DFT results

| crystal | space group | theory | shear modulus G [GPa] | tensile modulus [GPa] | experiment |
|---|---|---|---|---|---|
| Cu$_{2}$HgO$_{4}$ | I4$_{1}$/a | r2SCAN | 43 | 118 | - |
| B$_{6}$P | R-3m | r2SCAN | 203 | 460 | shear modulus 205 GPa (polycrystal, derived from nanoindentation modulus and X-ray bulk modulus), Young's modulus 454 GPa (polycrystal, nanoindentation) |
| LuAM (Lu$_{4}$Al$_{2}$O$_{9}$) | - | r²SCAN+rVV10 | 76 | 196 | - |
| PdCu$_{8}$ | I4/mmm | r2SCAN | 59 | 157 | - |
| ZrNbO$_{4}$ | C2/m | r²SCAN+rVV10 | 49 | 135 | - |
| Er$_{4}$GeS$_{2}$ | Cmcm | r2SCAN | 46 | 118 | - |
| InAlO2 | R-3m | r2SCAN | 101 | 253 | - |
| CaMg2N2 | P-3m1 | r²SCAN+rVV10 | 84 | 202 | - |
| Nb$_{6}$Co$_{16}$Si$_{7}$ | Fm-3m | r2SCAN | 134 | 336 | - |
| Ba$_{3}$(AsO$_{4}$)$_{2}$ | R-3m | r2SCAN | 36 | 94 | - |
| Ag$_{2}$BiCuTe$_{4}$ | I-42m | r²SCAN+rVV10 | 7 | 21 | - |
| BaCaFeN2 | C2/m | r2SCAN | 25 | 66 | - |